Simulation summary

HSE06 predicts that AgCd<sub>2</sub>InS<sub>4</sub> (I-42m, No. 121) (under an applied pressure of 3 GPa) has a computed E<sub>gap</sub> of 1.83 eV.
DD-PBE0 gives CsIn<sub>2</sub>RbSe<sub>4</sub> (P-6m2, No. 187) (lattice parameters set to RbCsSc<sub>2</sub>Se<sub>4</sub> values) a computed E<sub>gap</sub> of 2.27 eV.
BLYP gives Cl<sub>6</sub>PbRbSb (P312, No. 149) (under an applied pressure of 1 GPa) a computed E<sub>gap</sub> of 2.97 eV.
MACE-MPA-0 (machine-learned potential) gives C<sub>2</sub>SiTa<sub>2</sub>V (I4mm, No. 107) a formation energy from the elements of -0.25 eV/atom.
HSE06 predicts that NaCl-type cadmium selenide (under an applied pressure of 2 GPa) (remark: doubtful) has a computed minimum direct energy gap of 1.986 eV. Experiment gives CdSe (hexagonal, P63mc) at ambient pressure a band gap of 1.74 eV.
PBEsol gives AsBi<sub>2</sub>SbY<sub>4</sub> (Cmmm, No. 65) a formation energy from the elements of -1.14 eV/atom.
r2SCAN predicts that Pb<sub>4</sub>SSnTe<sub>4</sub> (R-3m, No. 166) (+2% (10-10) biaxial strain, out-of-plane dimension fixed) has a lowest optical-branch frequency at the BZ center (negative for an imaginary mode) of -51.36 cm⁻¹.
PBEsol gives CsGeSe<sub>3</sub> (P-1, No. 2) an atomic volume of 32.6 Å3/atom. In experiments on CsGeSe3 (Pna21), the volume is 34.02 Å³/atom (293 K, diffraction).
GW (G0W0 from HSE06) gives Al<sub>2</sub>Ga<sub>2</sub>P<sub>3</sub>Sb (R3m, No. 160) (shear strain of +6.75% between the [0001] and [1-100] directions) a computed E<sub>gap</sub> of 1.15 eV.
evGW0@r2SCAN gives Na3In3SeS5 (P31m) (at 1.5 GPa) a computed E<sub>gap</sub> of 3.29 eV.
r2SCAN predicts that Cs4Au2BiSb (Amm2) (remark: without LO-TO splitting) has a highest optical phonon frequency at Γ of 163 cm⁻¹.
PET-OMAD-S (machine-learned potential) predicts that GaGeSb (P-3m1, No. 164) has a second-order elastic constant C<sub>44</sub> of 22.25 GPa, a Poisson's ratio (Voigt–Reuss–Hill average) of 0.281, a Vickers hardness H<sub>V</sub> from an empirical formula of 3.812 GPa, a v<sub>L</sub> (polycrystal) of 3.897 km s⁻¹, a polycrystalline transverse sound velocity of 2.152 km s⁻¹ and a Debye characteristic temperature from elastic data of 238.5 K.
PBEsol predicts that Ag<sub>2</sub>Sc<sub>3</sub> (P-3m1, No. 164) has an in-plane ρλ product of 15.26 10⁻¹⁶ Ω m², a ρλ figure of merit for c-axis transport of 13.40 10⁻¹⁶ Ω m², a Poisson's ratio (Voigt–Reuss–Hill average) of 0.336, a v<sub>L</sub> (polycrystal) of 4.576 km s⁻¹, a polycrystalline transverse sound velocity of 2.276 km s⁻¹ and a Debye characteristic temperature from elastic data of 271.9 K.
r2SCAN gives In2Te (P-3m1) (remark: doubtful) a cell length a of 4.413 Å.
PBEsol gives ordered Cd<sub>0.75</sub>Zn<sub>0.25</sub>Se (Cm, No. 8) (remark: doubtful) an ε<sub>s</sub> of 11.0.
PBEsol predicts that CuSnZr<sub>2</sub> (P4/mmm, No. 123) (lattice parameters set to Ti<sub>2</sub>CuSn values) has a lowest optical-branch frequency at the BZ center (negative for an imaginary mode) of 160.4 cm⁻¹.
WC predicts that CdHgS<sub>4</sub>Zn<sub>2</sub> (P-42m, No. 111) (remark: doubtful: it includes the strain energy of another functional's geometry) has a formation energy from the elements of -0.58 eV/atom.
r2SCAN50 predicts that AgAlS<sub>2</sub> (silver aluminium sulfide) (R-3m, No. 166) has a computed E<sub>gap</sub> of 5.12 eV. In the lab, AgAlS2 (chalcopyrite, I-42d) shows a band gap of 3.13 eV.
HSE06+D3 predicts that ZrS<sub>2</sub> (zirconium(IV) sulfide) (P6<sub>3</sub>mc, No. 186) (-4.5% (0001) biaxial strain, out-of-plane dimension fixed) has a computed minimum direct energy gap of 2.309 eV, a strain-induced change in total energy of 53.95 meV/atom and a mean in-plane stress (negative in compression) of -8.829 GPa.
rVV10 predicts that Se<sub>4</sub>WZn (C2/c, No. 15) (under an applied pressure of 3 GPa) (remark: without LO-TO splitting) has a highest optical phonon frequency at Γ of 258 cm⁻¹.
r2SCAN predicts that KLaTi2O6 (C2/m) (+2% uniaxial strain along [010], other dimensions held) has an ε<sub>s</sub> of 18.2.
N12 predicts that Cu<sub>3</sub>W (Pm-3m, No. 221) (remark: doubtful; without LO-TO splitting) has a highest optical phonon frequency at Γ of 180 cm⁻¹.
HSE06 gives AlNbO<sub>4</sub> (aluminium niobate) (F-43m, No. 216) a lowest optical-branch frequency at the BZ center (negative for an imaginary mode) of 56.02 cm⁻¹.
PBEsol gives SrClI (P4/nmm) (remark: without LO-TO splitting) a highest optical phonon frequency at Γ of 212 cm⁻¹.
PBEsol predicts that CaCu<sub>2</sub> (Imma, No. 74) has a density of 5.220 g/cm3, a ⟨d<sub>NN</sub>⟩ of 2.631 Å, a cell length a of 4.267 Å, a lattice parameter b of 6.894 Å, a unit cell dimension c of 7.230 Å and an average of the 10 shortest interatomic distances from the Cu site of 2.827 Å.
HSE06 gives F<sub>5</sub>LiORb<sub>2</sub>Zr (I4mm, No. 107) a computed minimum direct energy gap of 6.927 eV.
r2SCAN+D3(BJ)-ATM predicts that GeMg<sub>4</sub>O<sub>8</sub>Sn (P3m1, No. 156) (remark: without LO-TO splitting) has a highest optical phonon frequency at Γ of 788 cm⁻¹.
PBEsol gives RbTaSCl4 (C2) a lowest optical-branch frequency at the BZ center (negative for an imaginary mode) of 30.93 cm⁻¹, an ε<sub>∞</sub> (isotropic average) of 3.774 and a mean long-wavelength refractive index of 1.943.
r2SCAN0 predicts that ZnGa2STe2Se (P1) ((100) biaxial strain, ε = -0.8%) has a computed E<sub>gap</sub> of 2.63 eV.
HSE06 gives BaLaPd<sub>2</sub>Sb<sub>2</sub> (P-3m1, No. 164) an atomic volume of 27.8 Å3/atom.
SCAN+rVV10 gives AlN (aluminum nitride) (Fm-3m, No. 225) an atomic volume of 8.1 Å3/atom. As measured, AlN (P63mc) has a volume of 10.43 Å³/atom (diffraction).
PBE0 predicts that anatase hafnia ([001] axis strained uniaxially by -1%) has a computed minimum direct energy gap of 7.080 eV. When unstrained HfO2 (phase not stated) is measured, the smallest direct gap is 5.9 eV.